* ordered Sc0.5Ga0.5N [P2/m], -2.4% (100) biaxial strain: r2SCAN E_strained − E_unstrained 18.44 meV atom⁻¹, average in-plane normal stress (+ tensile, − compressive) -12.32 GPa
* GaAuMn [P63/mmc]: PBEsol+DMFT largest long-lived d-shell local moment in the paramagnetic state 3.526 μB, largest instantaneous d-electron local moment 3.667 μB
* Br4ICl3 [Imm2]: rVV10 heat of formation -0.40 eV per atom
* Cd3ZnSe4 [R3m]: TPSS (remark: doubtful: it includes the strain energy of another functional's geometry) heat of formation -0.60 eV per atom
* Al2ZnLaSi [I4mm]: PBEsol electrical resistivity at 300 K 20.5 μΩ cm
* Ge7C [Amm2], +1.6% biaxial strain in the (001) plane: PET-MAD-S 1.6 (machine-learned potential) cell volume per atom 20.2 A^3/atom
* ScLaNa2SeS3 [Pm]: PBEsol cell volume per atom 23.0 A^3/atom
* CoIr5 [P4/mmm]: PBEsol DOS within ~0.4 eV of EF 1.044 states/eV per atom, Hill-averaged shear modulus GH 226.6 GPa, E_VRH 560.7 GPa, elastic stiffness c11 696.0 GPa, elastic stiffness c12 151.4 GPa, elastic stiffness c13 238.3 GPa
* Ba3Mg2Cu2Bi4 [P-3m1]: HSE06 computed E_gap 0.45 eV
* Ru3ScB2 [P6/mmm]: r2SCAN bulk resistivity × MFP, c direction 8.186 10⁻¹⁶ Ω m²
* Sc3N2 [P-3m1], +1.5% equibiaxial strain in (0001), other strain components zero: v2-sregTM DOS within ~0.2 eV of EF 0.328 states/eV per atom
* Pd4ZrMg3 [P4/mmm]: BLYP computed E_gap 0.00 eV
* ScLaCa2 [P4mm]: PBEsol wavenumber of the lowest-lying optical phonon at the Brillouin zone centre (negative if imaginary) 79.08 cm^-1
* niobium dioxyfluoride [Cc]: r²SCAN+D3(BJ) (remark: without LO-TO splitting) top zone-centre optical mode 997 cm^-1
* HfCaSiO5 [C2/c]: r2SCAN cell volume per atom 12.7 A^3/atom
* Bi2Se2Te [Immm]: GAM cell volume per atom 38.2 A^3/atom; vs observed: Bi2Se2Te (R-3m): volume = 29.43 Å³/atom (diffraction)
* ordered Ba0.5Ca0.5Au [P4/mmm]: HSE06 computed E_gap 0.00 eV
* RhYC2 [Amm2], ε_[010] = +2%, uniaxial: PBEsol (remark: without LO-TO splitting) top zone-centre optical mode 1383 cm^-1
* AuK5I4 [C2/m]: PBEsol static dielectric constant κ 5.8
* NbMoN [P4/nmm], +1% biaxial strain in the (001) plane: MACE-MPA-0 (machine-learned potential) wavenumber of the lowest-lying optical phonon at the Brillouin zone centre (negative if imaginary) 90.86 cm^-1
* VZr2N3 [Immm]: AM05 magnetic moment 0.22 μB per atom
* AlYSc2O6 [R-3]: PET-OMAD-S (machine-learned potential) Hill-averaged shear modulus GH 84.07 GPa, E_VRH 213.1 GPa, elastic stiffness c11 340.3 GPa, elastic stiffness c12 129.3 GPa, elastic stiffness c13 64.17 GPa, elastic stiffness c33 226.1 GPa
* Ni2VTiSi4 [P4/mmm]: PET-OMat-S (machine-learned potential) cell volume per atom 12.4 A^3/atom
* Mg2Ba2TeSe3 [Pm]: r2SCAN heat of formation -1.68 eV per atom